Calculated properties

[r2SCAN] Ag2BiScSe4 in Amm2: calculated minimum direct band gap = 0.998 eV
[HSE06] Li2RaGeSe4 in I-42m, -2.4% uniaxial strain along [100]: calculated minimum direct band gap = 2.461 eV, hole eff. mass (directional harmonic avg.) = 0.841 m_0, E_strained − E_unstrained = 2.019 meV per atom, uniaxial stress (tension positive) = -1.006 GPa
[GW (G0W0 from PBEsol)] SnSiO4 in Cmmm: calculated minimum direct band gap = 4.168 eV
[r2SCAN] tetragonal Sr3In2O6 in I4/mmm, no. 139, +0.75% equibiaxial strain in (001): calculated minimum direct band gap = 2.081 eV
[PBEsol] rhodochrosite (MnCO3) in R-3c: calculated minimum direct band gap = 2.107 eV
[TASK] Ag2SiSe3 in Cc, at 1.5 GPa: calculated minimum direct band gap = 2.414 eV
[LDA] tetragonal ordered In0.8Ga0.2N in I4/m, no. 87: calculated minimum direct band gap = 0.783 eV [measured: In0.8Ga0.2N (alloy, P63mc): band gap = 0.98 eV (film, 10 K, photoluminescence)]
[LDA] monoclinic GeH4 in C2/c, no. 15 (remark: doubtful: it relaxed to a cell whose proportions differ from the given one's by over 8%): calculated minimum direct band gap = 0.588 eV
[GW (G0W0 from r2SCAN)] C9H7N5 in P-1, at 3 GPa: calculated minimum direct band gap = 5.856 eV
[r2SCAN0] KAg3ZrSe2S2 in Cmm2, +3% biaxial strain in the (001) plane: calculated minimum direct band gap = 3.811 eV
[HSE06+D3] hexagonal LaFCl2 in P6_3/mmc, no. 194, +0.8% equibiaxial strain in (0001) (remark: doubtful: two programs disagree under rev-vdW-DF2): calculated minimum direct band gap = 6.017 eV
[GW (G0W0 from PBE)] tetragonal CaHfPb2O6 in P4mm, no. 99: calculated minimum direct band gap = 2.203 eV